DFT (LDA) run on GaP (P-6m2) finished: mean atomic volume = 22 A^3/atom; vs measured: GaP (F-43m): volume 20.24 Å³/atom (diffraction)
MACE-MPA-0 (machine-learned potential) run on RuNiGe2 (Pmn21) finished: mean atomic volume = 15 A^3/atom
PET-OMAD-S (machine-learned potential) run on ordered Mg0.5Zn0.5Se0.75Te0.25 (Pm) finished: mean atomic volume = 26 A^3/atom
PET-MAD-S 1.6 (machine-learned potential) run on SnC (P63mc) finished: mean atomic volume = 16 A^3/atom
DFT-PBE run on ordered Na0.5Li0.5InTe (P-3m1) finished: mean atomic volume = 30 A^3/atom
PBE+D3 run on K2SnTe3 (Cmce), -1.5% equibiaxial strain in (010) finished: mean atomic volume = 36 A^3/atom; vs measured: unstrained K2SnTe3 (Cmce): volume 36.01 Å³/atom (170 K, diffraction)
PET-OMat-S (machine-learned potential) run on W2MoC3 (P-6m2), +1% uniaxial strain along [11-20] finished: mean atomic volume = 11 A^3/atom
DFT-PBEsol run on ordered Sn0.25Ge0.25Si0.5O2 (P1), +2.4% equibiaxial strain in (001) finished: mean atomic volume = 16 A^3/atom
DFT-PBE run on Cu3Au-type VIr3 finished: mean atomic volume = 14 A^3/atom; vs measured: volume 13.85 Å³/atom (diffraction)
PET-MAD-S 1.6 (machine-learned potential) run on GeSi5 (P3m1) finished: mean atomic volume = 21 A^3/atom
Tersoff (force field) run on ordered Ge0.625Si0.375 (R3m) finished: mean atomic volume = 22 A^3/atom
MACE-MPA-0 (machine-learned potential) run on ordered InAl0.5Ga0.5Se3 (P1) finished: mean atomic volume = 29 A^3/atom
PET-MAD-S 1.6 (machine-learned potential) run on ordered In0.5Ga0.5As0.5Sb0.5 (P3m1), +0.5% equibiaxial strain in (0001) finished: mean atomic volume = 29 A^3/atom
MACE-MPA-0 (machine-learned potential) run on MnSiCO (Cm), -0.75% equibiaxial strain in (001) finished: mean atomic volume = 12 A^3/atom
CHGNet 0.3.0 (machine-learned potential) run on GeSiO4 (P-421m) finished: mean atomic volume = 9 A^3/atom
PET-OMat-S (machine-learned potential) run on Fe3Co2Ni (P4/mmm), +3% equibiaxial strain in (001) finished: mean atomic volume = 12 A^3/atom